NbCuLi2S4 in Pmn21 / r2SCAN shifted to the HSE06 gap / refractive index at long wavelengths 2.57 / electronic permittivity 6.61 / refractive index at 589 nm 3.02 / birefringence at long wavelengths 0.271 / birefringence at 589 nm 0.538 / onset of direct absorption at 1 per μm 2.46 eV
InTl2SbBr6 in R3 / r2SCAN+rVV10 shifted to the HSE06 gap / refractive index at long wavelengths 2.39 / electronic permittivity 5.73 / refractive index at 589 nm 2.71 / birefringence at long wavelengths 0.073 / birefringence at 589 nm 0.088 / onset of direct absorption at 1 per μm 2.46 eV
IrLi8O6 in R-3 / r2SCAN shifted to the HSE06 gap / refractive index at long wavelengths 2.07 / electronic permittivity 4.27 / refractive index at 589 nm 1.82 / birefringence at long wavelengths 0.198 / birefringence at 589 nm 0.784 / onset of direct absorption at 1 per μm 1.62 eV
PaCoBaO5 in C2/c / r2SCAN+U shifted to the HSE06 gap / refractive index at long wavelengths 2.01 / electronic permittivity 4.02 / refractive index at 589 nm 2.08 / birefringence at long wavelengths 0.096 / birefringence at 589 nm 0.116 / Abbe number 16
KErSnBr6 in P312 / r2SCAN+rVV10 shifted to the HSE06 gap / refractive index at long wavelengths 1.93 / electronic permittivity 3.72 / refractive index at 589 nm 2.00 / birefringence at long wavelengths 0.063 / birefringence at 589 nm 0.078 / Abbe number 17
InYNa2Br6 in R3 / r2SCAN+rVV10 shifted to the HSE06 gap / refractive index at long wavelengths 1.89 / electronic permittivity 3.56 / refractive index at 589 nm 1.95 / birefringence at long wavelengths 0.010 / birefringence at 589 nm 0.009 / Abbe number 18
Ag2TlCsCl4 in I222 / r2SCAN+rVV10 shifted to the HSE06 gap / refractive index at long wavelengths 1.90 / electronic permittivity 3.61 / refractive index at 589 nm 1.95 / birefringence at long wavelengths 0.058 / birefringence at 589 nm 0.059 / Abbe number 23
WSe2 (tungsten diselenide) in P-6m2 / r2SCAN shifted to the HSE06 gap with spin–orbit coupling / refractive index at long wavelengths 3.43 / electronic permittivity 11.8 / refractive index at 589 nm 4.06 / birefringence at long wavelengths 0.702 / birefringence at 589 nm 1.232 / onset of direct absorption at 1 per μm 1.69 eV; vs observed: WSe2 (P63/mmc): refractive index 4.5; WSe2 (layered, uniaxial, P63/mmc): size of the birefringence 1.34 (at 1550 nm, optically negative, spectroscopic ellipsometry)
AlTaO4 (aluminum tantalate) in Pnc2 / r2SCAN shifted to the HSE06 gap / refractive index at long wavelengths 2.04 / electronic permittivity 4.15 / refractive index at 589 nm 2.08 / birefringence at long wavelengths 0.109 / birefringence at 589 nm 0.119 / Abbe number 39
Sc2GeO5 in C2/c / r2SCAN shifted to the HSE06 gap / refractive index at long wavelengths 1.88 / electronic permittivity 3.53 / refractive index at 589 nm 1.91 / birefringence at long wavelengths 0.039 / birefringence at 589 nm 0.042 / Abbe number 42
C9H11O3N in P1 / r2SCAN+rVV10 shifted to the HSE06 gap / refractive index at long wavelengths 1.71 / electronic permittivity 2.92 / refractive index at 589 nm 1.75 / birefringence at long wavelengths 0.333 / birefringence at 589 nm 0.375 / Abbe number 25
In2Sr2BaO6 in I4mm / r2SCAN shifted to the HSE06 gap / refractive index at long wavelengths 1.94 / electronic permittivity 3.78 / refractive index at 589 nm 2.01 / birefringence at long wavelengths 0.031 / birefringence at 589 nm 0.042 / onset of direct absorption at 1 per μm 3.09 eV
CaPb2Br6 in R-3m / r2SCAN shifted to the HSE06 gap with spin–orbit coupling / refractive index at long wavelengths 2.12 / electronic permittivity 4.48 / refractive index at 589 nm 2.23 / birefringence at long wavelengths 0.063 / birefringence at 589 nm 0.080 / Abbe number 12
IrLi3O4 in C2/m / r2SCAN shifted to the HSE06 gap / refractive index at long wavelengths 2.35 / electronic permittivity 5.51 / refractive index at 589 nm 2.68 / birefringence at long wavelengths 0.562 / birefringence at 589 nm 0.857 / onset of direct absorption at 1 per μm 2.28 eV
IrGaFeO6 in P-31c / r2SCAN+U shifted to the HSE06 gap / refractive index at long wavelengths 3.24 / electronic permittivity 10.5 / refractive index at 589 nm 3.55 / birefringence at long wavelengths 0.342 / birefringence at 589 nm 0.555 / onset of direct absorption at 1 per μm 1.25 eV
BeLiCsCl4 in P21/m / r2SCAN+rVV10 shifted to the HSE06 gap / refractive index at long wavelengths 1.67 / electronic permittivity 2.80 / refractive index at 589 nm 1.69 / birefringence at long wavelengths 0.007 / birefringence at 589 nm 0.007 / Abbe number 54